Computed values

Zn5S3Se2 [R3m], -0.75% uniaxial strain along [0001] | PBEsol | V/N: 20.4 Å^3/atom
Cu2SiSe3 [Cc] | r2SCAN | absorption edge at α = 10 μm⁻¹: 1.523 eV | R at 589 nm: 30.93 % | real part of the complex refractive index at 589 nm: 3.299 | imaginary part of the refractive index at 589 nm: 0.790 | real part of the complex refractive index at 193 nm: 2.447 | imaginary part of the refractive index at 193 nm: 1.783
L12 ScPd3 [Pm-3m, No. 221] | HSE06 | DOS near EF (about ±0.4 eV): 0.414 states/eV per atom
Sc3S [Cmcm], +3% uniaxial strain along [010] | revTPSS | calculated energy band gap: 0.00 eV
ordered SrZnSi0.5Ge0.5 [P-6m2, No. 187] | PET-OMat-S (machine-learned potential) (remark: without LO-TO splitting) | highest Γ-point phonon frequency: 273 cm⁻¹
Mg3IrO6 [R-3] | MACE-MPA-0 (machine-learned potential) | incompressibility: 114 GPa
Ru2VO6 [P42/mnm], on the lattice of Ta2VO6 | PET-OMat-S (machine-learned potential) | incompressibility: 98 GPa
intermetallic Hf4PtPd [P4/mmm, No. 123], -1.5% biaxial strain in the (001) plane | r2SCAN | V/N: 19.0 Å^3/atom
C13H16Ru [P-1], at 4 GPa | HSE06+D3(BJ) | calculated smallest valence-to-conduction band gap at the same k-point: 4.339 eV
Ga2AlB2P5 [R3m, No. 160] | r2SCAN | electron effective mass m*: 0.41 m_e
alpha-arsenic | vdW-DF3-opt2 | lowest Γ-point phonon frequency excluding acoustic modes (imaginary reported as negative): 175.2 cm⁻¹
UAsS [I4/mmm, No. 139] | LDA (remark: doubtful: it includes the strain energy of another functional's geometry) | ΔHf: -1.12 eV per atom
Sc4InSeS2 [P2/m, No. 10] | HSE06 | ΔHf: -1.49 eV per atom
B4Al2PSb5 [P3m1, No. 156] | r2SCAN | V/N: 20.3 Å^3/atom
intermetallic CaPb3 [Pm-3m, No. 221] | MACE-MPA-0 (machine-learned potential) | V/N: 30.3 Å^3/atom [experiment: volume 29.25 Å³/atom (diffraction)]
Nb2Fe3Co [R-3m] | MACE-MPA-0 (machine-learned potential) | incompressibility: 170 GPa